B1 PbS | DFT (PBE) | Poisson's ratio (Hill): 0.260 | longitudinal sound velocity vl (polycrystalline): 3.571 km/s | shear sound speed (polycrystalline): 2.034 km/s | θD^el: 224.0 K; vs measured: Poisson's ratio = 0.27 (295 K, Voigt-Reuss-Hill average of measured elastic constants), longitudinal speed of sound = 3450 m/s (300 K, ultrasonic pulse-echo), transverse speed of sound = 1910 m/s (NaCl type), Debye temperature = 225 K (NaCl type, calorimetric)
GeH (P-3m1), on the lattice of SiH | rev-vdW-DF2 (remark: doubtful: two programs disagree under rev-vdW-DF2) | Poisson's ratio (Hill): 0.231
cubic perovskite BaTiO3 | DFT (PBEsol) | Poisson's ratio (Hill): 0.234 | longitudinal sound velocity vl (polycrystalline): 7.362 km/s | shear sound speed (polycrystalline): 4.341 km/s | θD^el: 616.5 K; vs measured: BaTiO3 (P4mm): longitudinal speed of sound = 5.3 km/s (piezoelectric transducer material), transverse speed of sound = 3160 m/s (298 K, poled ceramic, constant D (piezoelectrically stiffened)); BaTiO3 (tetragonal, P4mm): Poisson's ratio = 0.332 (polycrystal, 293 K)
cubic CsCdBr3 | r2SCAN meta-GGA | Poisson's ratio (Hill): 0.291 | longitudinal sound velocity vl (polycrystalline): 3.200 km/s | shear sound speed (polycrystalline): 1.736 km/s | θD^el: 177.7 K
cubic Ba3CdF8 (No. 221) | DFT (PBE) | Poisson's ratio (Hill): 0.408 | longitudinal sound velocity vl (polycrystalline): 3.922 km/s | shear sound speed (polycrystalline): 1.545 km/s | θD^el: 197.2 K
cubic HfOS (No. 198) | DFT (PBE) | Poisson's ratio (Hill): 0.321 | longitudinal sound velocity vl (polycrystalline): 5.218 km/s | shear sound speed (polycrystalline): 2.678 km/s | θD^el: 358.4 K
C15 LaPt2 (No. 227) | r2SCAN meta-GGA | Poisson's ratio (Hill): 0.324 | longitudinal sound velocity vl (polycrystalline): 4.004 km/s | shear sound speed (polycrystalline): 2.045 km/s | θD^el: 251.1 K; vs measured: Debye temperature = 236 K
L12 AuAg3 (Pm-3m) | DFT (PBEsol) | Poisson's ratio (Hill): 0.376 | longitudinal sound velocity vl (polycrystalline): 3.723 km/s | shear sound speed (polycrystalline): 1.662 km/s | θD^el: 218.5 K